First-principles data

Measurements on TeSeO4 (P1) find a volume of 15.14 Å³/atom (diffraction).
Q: What does HSEsol give for TeSeO4 (Ima2)?
A: The average volume per atom is 15.3 Å³/atom.

Q: What does HSEsol give for monoclinic Au3GdO6 (C2/c)?
A: The average volume per atom is 13.4 Å³/atom.

Task: estimate the r²SCAN+rVV10 result for cubic AlC6Cs2MnN6 (Fm-3m).
Answer: average volume per atom 15.8 Å³/atom

Q: What does r²SCAN give for cubic Al16Sb15Si (I-43m)?
A: The average volume per atom is 29.0 Å³/atom.

Q: What does r²SCAN give for orthorhombic PtSi2 (Cmce)?
A: The average volume per atom is 15.5 Å³/atom.

Task: estimate the r²SCAN result for tetragonal C2NiSc (P4/nmm).
Answer: average volume per atom 10.2 Å³/atom

In the lab, GaS (P63/mmc) shows a volume of 21.57 Å³/atom (diffraction).
Q: What does HSE06+D3 give for monoclinic GaS (C2/m)?
A: The average volume per atom is 20.9 Å³/atom.

Task: estimate the r²SCAN result for trigonal AlSnSr (P3m1).
Answer: average volume per atom 29.3 Å³/atom